DFT results

Cs4CdAsP (11-20) in R3m, 12.4 Å thick film by DFT-PBEsol → electron affinity 1.8 eV
GaAlAs2 (110) in Pmn21, 10.8 Å thick film by HSE06@PBE → computed smallest direct gap 1.551 eV
GaBBi2 in P3m1, Ga_i^{0}, supercell size: 36 atoms by PBE+D3(BJ) → density of states within about 0.4 eV of the Fermi level 0.269 states/eV per atom
zirconium disilicide (001) in Fddd, 8.9 Å thick film by DFT-PBE (remark: doubtful: it includes the strain energy of another functional's geometry) → surface energy 1.7 J/m²
face-centered cubic palladium (110), 5.5 Å thick film by PBE+rVV10L (remark: doubtful: the average over energy may be far from the value at the Fermi level itself, and can even change the other way) → density of states within about 0.2 eV of the Fermi level 2.301 states/eV per atom
Sb3N5 in Cmcm by DFT-PBEsol → lattice constant a 4.013 Å, lattice constant b 10.57 Å, lattice constant c 10.37 Å, density 6.573 g/cm³, mean distance to the nearest neighbour 2.058 Å, shortest distance between two atoms 2.007 Å
silver chloride in R-3m, S_Cl, 6.25% S-doped, under -3% (111) epitaxial strain by GFN1-xTB (tight binding) → computed widest gap near the Fermi level 1.495 eV, computed gap between filled and empty levels 0.000 eV; vs lab value: undoped AgCl (phase not stated): band gap = 3.2 eV (50 K)
Al5GaN6 in P3m1, O_N (site 6 of 6), 1 out of 24 by DFT-PBEsol → lattice constant a 3.131 Å, lattice constant c 15.13 Å, mean distance from the doped site to its 4 nearest neighbours 1.950 Å, change in volume per atom 0.789 %
Sn2Si4C3Ge3 in P3m1, Sn_Si^{0} (site 1 of 4), 36-site supercell, all Δμ = 0 relative to the elemental phases by SCAN (remark: doubtful: it includes the strain energy of another functional's geometry) → formation energy 1.1 eV
InGaSe2 in Cm, two-dimensional structure, number of layers: 2 by r²SCAN+rVV10 → computed band gap 1.6 eV
Ti2CN in R-3m, (10-10) surface, 4.4 Å film by DFT-PBEsol (remark: doubtful: it includes the strain energy of another functional's geometry) → surface energy 4.1 J/m²
hexagonal WO3 in P6/mmm by DFT-PBEsol → lattice constant a 7.403 Å, lattice constant c 3.808 Å, density 6.390 g/cm³, mean distance to the nearest neighbour 1.905 Å, shortest distance between two atoms 1.904 Å; vs lab value: a = 7.298, c = 3.899 Å (diffraction); WO3 (P21/c): density = 7.16 g/cm³
tetragonal BaO2 in I4/mmm, (001) surface, 10.3 Å film by HSE06@PBE → ionization energy 5.7 eV
anatase-type zirconia by DFT-PBE → computed smallest direct gap 4.171 eV; vs lab value: ZrO2 (monoclinic, P21/c): smallest direct gap = 5.3 eV (electron energy loss spectroscopy)
In4BrCl3, two-dimensional structure by rSCAN (remark: doubtful: it includes the strain energy of another functional's geometry) → energy of mixing from InCl and InBr as such sheets 6.418 meV/atom
Ti2TaNbAl12 in Pmmm, V_Al^{0} (site 1 of 6), 32-site supercell, all Δμ = 0 relative to the elemental phases by DFT-PBEsol → formation energy 2.5 eV
CsRbH2 (11-20) in R-3m, 6.6 Å thick film by PET-OMAD-S+D3(BJ) (machine-learned potential) → surface energy 0.4 J/m²
zinc-blende CdTe in F-43m by DFT-PBE → computed band gap 0.8 eV; vs lab value: band gap = 1.44 eV
InAlSb2 in P-4m2, Si_Al, -2.25% (001) epitaxial strain, dopant fraction 1/8 by DFT-PBEsol → lattice constant a 4.372 Å, lattice constant c 6.546 Å, mean distance from the doped site to its 4 nearest neighbours 2.624 Å, change in volume per atom 0.748 %
ZrSnGeSiO8 in Imm2 by DFT-PBEsol → formation energy -2.3 eV per atom
WSiC2 in P63mc, Si_i^{0}, 32-site supercell, all Δμ = 0 relative to the elemental phases by DFT-PBE → formation energy 1.3 eV
In3GaSe4 in I422 by DFT-PBEsol → volume 25 Å³ per atom
YScPt2Bi2 in P-4m2, Se_Bi (site 2 of 2), 1 out of 8 by DFT-r2SCAN → computed gap between filled and empty levels 0.000 eV
monoclinic hafnium oxide (010), 10.3 Å thick film by PET-MAD-S 1.6 (machine-learned potential) → surface energy 2.8 J/m²